First-principles data

MACE-MPA-0 (machine-learned potential) predicts that HfTiFe4 (P-3m1) has a bulk modulus K of 155 GPa.
rigid-ion Morse (force field) gives Sc2MnTiO6 (R3, #146) a bulk modulus K of 175 GPa.
MACE-MPA-0 (machine-learned potential) predicts that Sr12Ag2InGa (Cmmm, #65) has a bulk modulus K of 18 GPa.
LDA predicts that rock-salt neptunium mononitride has a bulk modulus K of 223 GPa.
SevenNet-l3i5 (machine-learned potential) gives Pd2Sn3 (P63/mmc, #194) a bulk modulus K of 78 GPa.
r2SCAN gives Sr5Bi2OTe (P4/mmm, #123) a bulk modulus K of 39 GPa.
PET-OMat-S (machine-learned potential) predicts that Sr2Cr3O3S2 (Pbam, #55) has a bulk modulus K of 66 GPa.
SevenNet-0 (machine-learned potential) predicts that Ba2FePtO6 (Fm-3m) has a bulk modulus K of 146 GPa.
r2SCAN predicts that HfMnIrSn (F-43m, #216) has a bulk modulus K of 210 GPa.
PBEsol gives L12-ordered Au3Cu a bulk modulus K of 174 GPa.
PBEsol gives beta-wolfram a bulk modulus K of 318 GPa. In the lab, W (bcc, Im-3m) shows a bulk modulus of 311 GPa.
r2SCAN predicts that In5Ga3P8 (C2/m) has a bulk modulus K of 83 GPa.
EAM (force field) predicts that Fe2NiPd (P4/mmm, #123) has a bulk modulus K of 147 GPa.
EAM (force field) predicts that ZrCoNi (Cmcm, #63) has a bulk modulus K of 152 GPa.
PBEsol gives NbMnNi2 (I4/mmm, #139) (on the lattice of MoMnNi2) a bulk modulus K of 260 GPa.
PET-OMat-S (machine-learned potential) gives Fe6AlSi (P-6m2) a bulk modulus K of 152 GPa.
EAM (force field) predicts that Ni2Co5Cu (Cmmm, #65) has a bulk modulus K of 173 GPa.
PBEsol gives V3Mo2 (R-3m) a bulk modulus K of 231 GPa.
MACE-MPA-0 (machine-learned potential) gives Sc3GaO (C2/c) a bulk modulus K of 87 GPa.
PET-OMat-S (machine-learned potential) predicts that MgLaNi2Sb2 (P-3m1, #164) has a bulk modulus K of 85 GPa.
EAM (force field) gives Au7Ni2 (P-31m, #162) a bulk modulus K of 166 GPa.
PET-OMat-S (machine-learned potential) gives manganese mononitride (I4/mmm, #139) a bulk modulus K of 137 GPa.
MACE-MPA-0 (machine-learned potential) gives TiGa3 (Pm-3m) (on the lattice of TiAl3) a bulk modulus K of 114 GPa.
PBEsol gives VTi2Si2C5 (P3m1, #156) a bulk modulus K of 192 GPa.
PBEsol predicts that Re3Ir (Pm-3m) (on the lattice of Mn3Ir) has a bulk modulus K of 1045 GPa.
PBEsol gives MgCd3Se2Te2 (P3m1, #156) a bulk modulus K of 44 GPa.
PBEsol gives Hg2RhAl3 (R-3m, #166) (at 10 GPa) a bulk modulus K of 149 GPa.
PET-OMat-S (machine-learned potential) predicts that NbNi2 (I4/mmm, #139) has a bulk modulus K of 192 GPa.
PET-OMat-S (machine-learned potential) gives Ta4ReWMnCu (Pmm2, #25) a bulk modulus K of 229 GPa.
r2SCAN gives B2 ZnY (Pm-3m) a bulk modulus K of 66 GPa. In the lab, it shows a bulk modulus of 64.2 GPa (single crystal, from single-crystal elastic constants).
PBEsol+D3 gives LiLa2AuO2Se2 (P-4m2, #115) a bulk modulus K of 84 GPa.
r2SCAN gives ZrRhPdPt (Pmmm, #47) a bulk modulus K of 220 GPa.